DFT results

SnCdTe2 (space group P-6m2), under 6 GPa pressure by GGA-PBE → calculated band gap 0.00 eV
SiPCl (space group P1), +1.6% uniaxial strain along [001], other dimensions held by HSE06@PBE → calculated band gap 1.32 eV
silver copper sulfide (AgCuS) (space group Cmcm), ε_biax = +2.25% in the (100) plane by mBJ → calculated band gap 0.35 eV; vs measured: unstrained AgCuS (room-temperature orthorhombic (beta), Cmc21): band gap = 0.9 eV (optical diffuse reflectance)
chalcopyrite lithium indium telluride (space group I-42d) by HSE06@PBE → calculated band gap 2.03 eV; vs measured: band gap = 1.46 eV (chalcopyrite)
In4Te2SeS (space group P3m1), ε_biax = -1.5% in the (0001) plane by PBE+D3(BJ) → calculated band gap 0.28 eV
copper zinc germanium selenide (Cu2ZnGeSe4) (space group I-4), (100) in-plane biaxial strain of -4.5%, no out-of-plane cell relaxation by HSE → calculated band gap 1.30 eV; vs measured: unstrained Cu2ZnGeSe4 (I-4): band gap = 1.38 eV (powder, diffuse reflectance)
In2Al2BAs5 (space group Cm) by HSE06@PBE → calculated band gap 1.05 eV
Al2NP (space group P3m1) by HSEsol → calculated band gap 0.22 eV
wurtzite aluminum antimonide by GW (G0W0 from PBE) → calculated band gap 1.58 eV; vs measured: AlSb (F-43m): band gap = 1.65 eV (300 K)
TiTaRu2Si4 (space group P2/m) by vdW-DF-cx → calculated band gap 0.00 eV
ordered In0.5Al0.5Sb (space group P3m1), (0001) in-plane biaxial strain of +2.4%, no out-of-plane cell relaxation by r2SCAN+D3(BJ) → calculated band gap 0.42 eV
cubic perovskite SrNbO3 (space group Pm-3m), -1.5% uniaxial strain parallel to [110] by WC → calculated band gap 0.00 eV
Sc3AlO6 (space group R3) by optB86b-vdW → calculated band gap 4.34 eV
HfPtGe (space group F-43m), using the TiPtGe cell parameters by HSE → calculated band gap 1.83 eV
vanadium(III) oxyfluoride (VOF) (space group P2_1/c), +1% uniaxial strain parallel to [001] by GGA-PBEsol → calculated band gap 0.00 eV
magnesium phosphide (Mg3P2) (space group P-3m1), ε_biax = +1% in the (0001) plane by PBE0@PBE → calculated band gap 2.46 eV; vs measured: unstrained Mg3P2 (Ia-3): band gap = 1.6 eV (approximate value)
simple cubic bismuth by revPBE+SOC → calculated band gap 0.00 eV; vs measured: Bi (phase not stated): band gap = 0.8 eV (monolayer, planar honeycomb bonded to SiC(0001), topologically nontrivial gap)
InGaB2N4 (space group P-42m) by WC → calculated band gap 1.78 eV
ordered Sn1.5Ge0.5C (space group I-4m2), -0.75% uniaxial strain parallel to [110] by GGA-PBE → calculated band gap 0.00 eV
ZrSnSe4, sheet, +1% biaxial strain in its plane by RPBE → calculated band gap 0.00 eV
ordered Hf0.5Ti0.5C (space group P-6m2) by PBEsol+SOC → calculated band gap 0.00 eV
LuYSc2O6 (space group R32), on the lattice of LaYSc2O6 by r²SCAN → calculated band gap 4.02 eV
Mg2AsI (space group R3m) by HSE → calculated band gap 1.47 eV
HfZrSe2Te2 (space group P2/m) by DFT-LDA → calculated band gap 0.00 eV